{"compound": "radium gallium nitride (Ra3GaN3)", "space_group": "Cmce, #64", "method": "r2SCAN meta-GGA", "net magnetization [Bohr magnetons per atom]": 0.00}
{"compound": "SnSiF6", "space_group": "R-3, #148", "method": "r2SCAN+rVV10", "shear modulus [GPa]": 14, "modulus of elasticity [GPa]": 36}
{"compound": "Y5Ge4Se14", "space_group": "C2/m, #12", "method": "r2SCAN+rVV10", "ΔH_f [eV atom⁻¹]": -1.24}
{"compound": "potassium magnesium sulfide (K2MgS2)", "space_group": "Ibam, #72", "method": "r2SCAN meta-GGA", "compression modulus [GPa]": 27}
{"compound": "In8AsP7", "space_group": "Pm", "method": "r2SCAN+rVV10", "net magnetization [Bohr magnetons per atom]": 0.00}
{"compound": "Hf2CN", "space_group": "P6_3/mmc, #194", "method": "a learned potential, on a structure that the potential relaxed and DFT didn't", "equilibrium volume V_0 from ML force field relaxation only (no DFT relaxation) [Å3/atom]": 12.29, "energy of formation ΔE_f from a machine-learned interatomic potential at the geometry optimized with that potential rather than DFT [eV atom⁻¹]": -1.395, "MLIP energy above competing phases (MLIP-relaxed structure, no DFT relaxation) [meV atom⁻¹]": 182}
{"compound": "beta-SnF2", "space_group": "P2_12_12_1, #19", "method": "r2SCAN meta-GGA", "volume [Å3/atom]": 18.3, "experiment": "volume = 18.11 Å³/atom (diffraction)"}
{"compound": "Ge3F8", "space_group": "P2_1/c, #14", "method": "HSE06 hybrid DFT", "net magnetization [Bohr magnetons per atom]": 0.00}
{"compound": "K2SbOF5", "space_group": "C2/m, #12", "method": "r2SCAN+rVV10", "compression modulus [GPa]": 30}
{"compound": "gold scandium indium oxide (Au2ScInO4)", "space_group": "R-3m, #166", "method": "r2SCAN+rVV10", "remark": "with spin-orbit coupling", "E_compound − E_competing phases [meV atom⁻¹]": 53}
{"compound": "InGa3B4O12(10-11)", "space_group": "R32, #155", "method": "r2SCAN+rVV10", "ionisation potential from a semi-local functional [eV]": 8.19, "electron affinity E_ea calculated with a semilocal XC functional [eV]": 4.93}
{"compound": "Li2ZnGeS4", "space_group": "Pmn21", "method": "HSE06 hybrid DFT", "calculated band gap [eV]": 3.42, "experiment": "Li2ZnGeS4 (α, orthorhombic): band gap = 4.07 eV"}
{"compound": "Ga(TeO3)(OH)", "space_group": "P21/m", "method": "vdW-DF-cx", "volume [Å3/atom]": 11.5}
{"compound": "PaAs", "space_group": "Fm-3m", "method": "DFT (PBEsol)", "volume [Å3/atom]": 23.4}
{"compound": "Hf3H2Te2", "space_group": "I4_1/acd, #142", "method": "r2SCAN meta-GGA", "volume [Å3/atom]": 18.6}
{"compound": "lithium silicide (Li5Si2)", "space_group": "R-3m, #166", "system": "(10-11) surface plane", "method": "r2SCAN+rVV10", "surface energy per unit area [J m-2]": 0.81}
{"compound": "Ti2GeO6", "space_group": "I4_1/amd, #141", "method": "HSEsol", "calculated smallest direct band-gap energy E_g,dir [eV]": 4.10, "crystallographic density D_x [g/cm^3]": 4.50, "E_compound − E_competing phases [meV atom⁻¹]": 44}
{"compound": "Cs2Ni2Cu4P5", "space_group": "I4/mmm", "method": "DFT (PBEsol)", "crystallographic density D_x [g/cm^3]": 5.35, "E_compound − E_competing phases [meV atom⁻¹]": 44, "DOS at E_F [per eV per atom]": 0.46}
{"compound": "titanium nitride (Ti5N4)", "space_group": "I4/m, #87", "method": "DFT (PBEsol)", "phonon contribution to the resistivity at room temperature along the best-conducting axis [μΩ cm]": 38.26, "ratio of the resistivity along the least conductive direction to that along the most conductive": 1.01, "electron-phonon resistivity at 77 K in the Ziman approximation [μΩ cm]": 2.09, "temperature coefficient of the phonon-limited resistivity at room temperature [% per K]": 0.476, "electron momentum relaxation time at room temperature (Drude model) [fs]": 8.4, "ħω_p (PBEsol) [eV]": 3.88}
{"compound": "AlSi2AsTe6", "space_group": "R3, #146", "system": "hydrogen in an interstitial position", "method": "the study of a defect (r2SCAN+rVV10, against HSE06's band edges)", "defect formation energy at mid-gap under the most favorable growth conditions [eV]": 1.46}
{"compound": "barium chromium sulfide (Ba3Cr2S6)", "space_group": "R-3c, #167", "method": "r2SCAN meta-GGA", "crystallographic density D_x [g/cm^3]": 4.48, "cohesion energy [eV atom⁻¹]": 4.60}
{"compound": "InPd2Ni2AcLa4", "space_group": "Pmmm, #47", "method": "r2SCAN meta-GGA", "remark": "the magnetic order is undecided", "maximum local magnetic moment [μ_B]": 0.06, "μ_0M [T]": 0.01, "magnitude of the spin polarisation of the Fermi-level density of states [%]": 7}
{"compound": "copper indium hafnium selenide (CuInHfSe3)", "space_group": "Cmcm, #63", "method": "HSE06 hybrid DFT", "calculated band gap [eV]": 0.94}
{"compound": "potassium copper hafnium selenide (KCuHfSe3)", "space_group": "P2_1/m, #11", "method": "HSE06 hybrid DFT", "calculated smallest direct band-gap energy E_g,dir [eV]": 1.40, "calculated energy gap including spin-orbit interaction [eV]": 1.34, "experiment": "band gap = 1.3 eV (powder, diffuse reflectance)"}
{"compound": "calcium nickel silicide (Ca2NiSi3)", "space_group": "Fmmm, #69", "system": "(111) surface plane", "method": "r2SCAN meta-GGA", "remark": "on (111), N next to Ca and Si, H to Ni and Si", "E_ads(dissociated NH3, adjacent fragments, r2SCAN) [eV]": -1.36}
{"compound": "cesium magnesium bromide (Cs2MgBr4)", "space_group": "I4/mmm, #139", "method": "r2SCAN+rVV10", "shear modulus [GPa]": 7, "modulus of elasticity [GPa]": 19}
{"compound": "Zn3(AsO4)2", "space_group": "P21/c", "method": "HSE06 hybrid DFT", "calculated smallest direct band-gap energy E_g,dir [eV]": 4.54, "calculated energy gap including spin-orbit interaction [eV]": 4.38}
{"compound": "Os-Ir compound OsIr", "space_group": "P-3m1, #164", "method": "r2SCAN meta-GGA", "crystallographic density D_x [g/cm^3]": 22.46, "E_compound − E_competing phases [meV atom⁻¹]": 7, "cohesion energy [eV atom⁻¹]": 7.63, "DOS at E_F [per eV per atom]": 0.64}
{"compound": "BN", "space_group": "Fmm2, #42", "method": "HSE06 hybrid DFT", "calculated band gap [eV]": 4.75, "experiment": "BN (phase not stated): band gap = 5.8 eV (298 K)"}
{"compound": "Ag-Cd-Al compound Ag2Cd3Al", "space_group": "P6_3/mmc, #194", "method": "r2SCAN+rVV10", "volume [Å3/atom]": 18.4}
{"compound": "titanium aluminum boride (Ti3AlB4)", "space_group": "P6_3/mmc, #194", "method": "r2SCAN meta-GGA", "calculated band gap [eV]": 0.00}
{"compound": "Sm-Pd-Pb compound SmPd2Pb", "space_group": "P6_3/mmc, #194", "system": "(11-20) surface plane", "method": "r2SCAN meta-GGA", "E_vac − E_F [eV]": 3.94}